Computed values

| compound | symmetry | system | method | remark | result | lab value |
|---|---|---|---|---|---|---|
| Zn2SnSSe2 | Imm2 | - | r²SCAN | - | density of states within about 0.2 eV of the Fermi energy 0.178 states/eV per atom | - |
| ScHSSe | Cmc2_1 | +3% biaxial strain in the (010) plane, other dimensions held | r2SCAN+D3(BJ) | - | median energy of optical transitions 5.166 eV; E_strain 13.26 meV atom⁻¹; ⟨σ∥⟩ (tension positive) 3.184 GPa | - |
| Ga2BPAs2 | Imm2 | +3% biaxial strain in the (001) plane | SOGGA11-X | - | calculated VBM–CBM gap 2.69 eV | - |
| hcp Co | P63/mmc | -2.4% uniaxial strain along [1-100] | PBEsol+SOC | - | density of states within about 0.2 eV of the Fermi energy 0.863 states/eV per atom; maximum spin magnetic moment on a single atom 1.552 μB; maximum absolute local orbital moment 0.066 μB | unstrained Co (P63/mmc): ordered moment 1.71 μB (powder, for Co) |
| Rb2CaBr2I2 | I4/mmm | on the lattice of Rb2CaCl2I2 | HSE | - | calculated VBM–CBM gap 5.23 eV | - |
| CaRhBr6 | R-3 | - | SevenNet-l3i5 (machine-learned potential) | - | volume 29.9 Å3/atom | - |
| pyrite-type SiN2 | - | +2.4% biaxial strain in the (001) plane, other dimensions held | DFT-LDA | doubtful | harmonic average of the effective mass of holes over crystal directions 0.723 m_e | - |
| BeZn3S2Se2 | R3m | - | evGW@r2SCAN | - | calculated VBM–CBM gap 3.64 eV | - |
| ScFe3B2 | P6/mmm | - | WC | - | total magnetic moment per atom 0.53 μ_B/atom | - |
| Ga4Y3N7 | R3m | - | HSE | - | conduction-band effective mass 0.35 m_e | - |
| IrF4 | Fdd2 | at 2.5 GPa | CHGNet 0.3.0 (machine-learned potential) | - | volume 12.6 Å3/atom | - |
| VPd3 | Pm-3m | +1.5% uniaxial strain along [001] | GGA-PBEsol | - | total magnetic moment per atom 0.31 μ_B/atom | - |
| Ga3AlPAs3 | P3m1 | - | r²SCAN | - | a-axis length 3.959 Å; unit cell dimension c 13.06 Å; density ρ 4.608 g/cm^3; ⟨dNN⟩ 2.417 Å | - |
| Nb5MoCo4 | P4/mmm | - | GGA-PBEsol | - | density of states within about 0.2 eV of the Fermi energy 1.185 states/eV per atom | - |
| ordered Si0.5Ge0.5 | P3m1 | - | r2SCAN+rVV10 | - | volume 21.1 Å3/atom | - |
| RbCrS2O8 | P-3 | - | r2SCAN+SOC | - | maximum spin magnetic moment on a single atom 2.832 μB; maximum absolute local orbital moment 0.028 μB | - |